- hexagonal Pd5Cu (space group P-6m2, no. 187): PBEsol volume 14 Å³/atom
- monoclinic TaCo2 (space group C2/m, no. 12): PET-OMat-S (machine-learned potential) volume 13 Å³/atom [experiment: TaCo2 (Fd-3m): volume 12.59 Å³/atom (diffraction)]
- tetragonal Cs2SeCl2Br4 (space group I4/mmm, no. 139): HSE06 volume 36 Å³/atom
- wolframite-type nickel tungstate: r2SCAN volume 11 Å³/atom [experiment: volume 10.65 Å³/atom (diffraction)]
- orthorhombic SnSi2O6 (space group C222, no. 21): MACE-MPA-0 (machine-learned potential) volume 16 Å³/atom
- monoclinic NiV2S6 (space group C2/m, no. 12): r2SCAN+D3(BJ) volume 17 Å³/atom
- wurtzite BeO (space group P63mc), -2.4% uniaxial strain along [1-100]: MS1 volume 7 Å³/atom [experiment: unstrained BeO (P63mc): volume 6.90 Å³/atom (diffraction)]
- monoclinic ordered Ba0.5Sr0.5Sn2 (space group P2/m, no. 10): WC volume 34 Å³/atom
- RbK5P2 (space group P3m1): PBEsol volume 35 Å³/atom
- monoclinic W3Mo2Ru3 (space group Pm, no. 6): PBEsol volume 15 Å³/atom
- K2CdSiTe4 (space group Fmm2), +2.25% biaxial strain in the (010) plane: PET-OMAD-S (machine-learned potential) volume 33 Å³/atom
- trigonal V2Ta4C3N3 (space group P3m1, no. 156): HSE06 volume 10 Å³/atom
- tetragonal CdAc2O4 (space group I4/mmm, no. 139): sX-LDA volume 16 Å³/atom
- monoclinic Sr2GaP2O8F2 (space group P21/c, no. 14), +1.5% biaxial strain in the (001) plane: HSE06 volume 13 Å³/atom
- orthorhombic sodium selenate (space group Cmcm, no. 63), -1.5% uniaxial strain along [010]: r2SCAN volume 14 Å³/atom [experiment: unstrained Na2SeO4 (Fddd): volume 13.94 Å³/atom (diffraction)]
- Sb2Ga3As5 (space group Imm2): PET-OMat-S+D3(BJ) (machine-learned potential) volume 26 Å³/atom
- cubic Ru2Si (space group Fm-3m, no. 225): PBEsol volume 14 Å³/atom
- RbCrS2 (space group C2/c): r2SCAN volume 28 Å³/atom
- Mg2ZnO3 (space group I4/mmm), -0.5% biaxial strain in the (100) plane: LDA volume 9 Å³/atom
- trigonal CsGeSbCl6 (space group P312, no. 149): PBEsol volume 35 Å³/atom
- Ti3Co5 (space group P4/mmm): EAM (force field) volume 13 Å³/atom
- rhombohedral NiPbF6 (space group R-3, no. 148): r2SCAN volume 13 Å³/atom [experiment: volume 13.71 Å³/atom (diffraction)]
- tetragonal Sr5Ag (space group P4/mmm, no. 123), +2% biaxial strain in the (100) plane: HSE06 volume 49 Å³/atom
- triclinic C6H6AlIO2 (space group P-1, no. 2): rVV10 volume 12 Å³/atom